DFT results

| formula | space group | experiment | theory | calculated band-gap energy [eV] |
|---|---|---|---|---|
| Al3GaN4 | Pm-3m | Al0.75Ga0.25N (alloy, wurtzite, P63mc): band gap 5.25 eV (film, 300 K, deep-UV photoluminescence) | mBJ | 3.25 |